RbTlBr₃ (#123)
functional: r2SCAN+rVV10
magnetic moment: 0.00 μ_B/atom

La₂MnVO₆ (#14)
functional: r2SCANh
r²SCANh bandgap Eg: 1.30 eV
r²SCANh direct–fundamental gap difference: 0.00 eV

NbMo₂O₈ (#8)
functional: r2SCAN+U
ΔHf: -2.25 eV/atom

RaBa₂Mn₂O₈ (#166)
functional: DFT (PBEsol)
D_calc: 6.13 g/cm^3

Na2NiSe2 (C2/m)
functional: r2SCAN meta-GGA
theoretical direct band gap: 0.33 eV

RbFeF₄ (rubidium tetrafluoroferrate(III)) (#123)
functional: r2SCAN meta-GGA
theoretical direct band gap: 2.43 eV

SBr₂·H₂O (#4)
functional: r2SCAN+D4
D_calc: 2.94 g/cm^3

Be₄BP (#141)
functional: r2SCAN+rVV10
magnetic moment: 0.00 μ_B/atom

Li4OsO5 (P-1)
functional: r2SCAN meta-GGA
volume: 8.6 Å^3/atom

Ca₁₂Ni₂Zn₃ (#139)
functional: r2SCAN meta-GGA
volume: 30.3 Å^3/atom

CoMnFe₄O₈ (#12)
functional: r2SCAN+U
magnetic moment: 0.57 μ_B/atom
observed: Co0.5Mn0.5Fe2O4 (Fd-3m): saturation moment per atom 0.53 μB (nanostructure, 4.2 K, VSM to 12 T)

KSi₂BS₆ (#1)
functional: HSE06 hybrid DFT
theoretical energy band gap: 3.55 eV

ThSbS (#129)
functional: r2SCAN meta-GGA
ΔHf: -1.53 eV/atom

Cd₃Si₁₃P₁₂Cl₁₀ (#147)
functional: r2SCAN+rVV10
D_calc: 2.78 g/cm^3
ΔE vs. competing phases: 23 meV per atom
E_coh: 3.84 eV/atom

NaEuZn₃O₅ (#160)
functional: r2SCAN meta-GGA
remark: the magnetic order is undecided
largest atom-resolved magnetic moment: 5.92 μ_B
spontaneous magnetization: 0.54 T
FM stabilisation energy against the most favourable competing order: 0.0 meV per magnetic atom

AlB₃O₆ (aluminum metaborate) (#4)
functional: r2SCAN+rVV10
magnetic moment: 0.00 μ_B/atom

KBS₂ (potassium metathioborate) (#15)
functional: r2SCAN+rVV10
shear modulus: 15 GPa
elastic modulus (E): 37 GPa

In₂Te₃ (indium(III) telluride) (#44)
functional: r2SCAN meta-GGA
D_calc: 5.45 g/cm^3
ΔE vs. competing phases: 3 meV per atom
E_coh: 2.77 eV/atom
observed: In2Te3 (F-43m): cohesive energy 2.72 eV per atom (heats of formation); In2Te3 (sphalerite, F-43m): density 5.8 g/cm³ (high-temperature form)

CsBa₂SnS₄Cl (#140)
functional: r2SCAN+rVV10
volume: 29.9 Å^3/atom
observed: CsBa2SnS4Cl (P21/c): volume 30.44 Å³/atom (153 K, diffraction)

Ba₂Pb(AsO₄)₂ (#166)
functional: r2SCAN meta-GGA
theoretical direct band gap: 4.69 eV

YB₃C (#65)
functional: r2SCAN meta-GGA
volume: 11.3 Å^3/atom

Fe₃O₂F₅ (#65)
functional: r2SCAN+U
theoretical direct band gap: 2.85 eV

Rb₂NaRhF₆ (#225)
functional: r2SCAN meta-GGA
D_calc: 4.49 g/cm^3
ΔE vs. competing phases: -67 meV per atom
E_coh: 3.99 eV/atom
observed: density 4.42 g/cm³ (elpasolite, powder)

Cs₃Mo₆Se₇ (#38)
functional: r2SCAN meta-GGA
magnetic moment: 0.04 μ_B/atom

MnSbO4 (I41md)
functional: DFT-LDA
largest atom-resolved magnetic moment: 1.78 μ_B
spontaneous magnetization: 0.00 T
Fermi-level spin polarization magnitude: 0.0 %
FM stabilisation energy against the most favourable competing order: -81 meV per magnetic atom

LiMn2F6 (P21/c)
functional: DFT (PBE)
D_calc: 3.56 g/cm^3
E_coh: 4.35 eV/atom
DOS at EF: 0.15 per eV per atom

MgSiF6 (Fm-3m)
functional: HSE06 hybrid DFT
theoretical direct band gap: 10.04 eV

Sc₂RuB₆ (#51)
functional: DFT (PBE)
D_calc: 4.92 g/cm^3
ΔE vs. competing phases: -55 meV per atom
E_coh: 6.59 eV/atom
DOS at EF: 0.10 per eV per atom

ZnIr₂S₄ (#227)
functional: r2SCAN meta-GGA
shear modulus: 55 GPa
elastic modulus (E): 144 GPa

BiOCl (P4/ncc)
functional: r2SCAN+rVV10
ΔHf: -1.47 eV/atom
observed: BiOCl (P4/nmm): formation enthalpy -366.9 kJ/mol, or -1.268 eV/atom (298.15 K)

TiFe₆Ga₆ (#191)
functional: r2SCAN meta-GGA
ΔHf: -0.20 eV/atom

Ag₂PdBr₄ (#14)
functional: r2SCAN+rVV10
volume: 24.6 Å^3/atom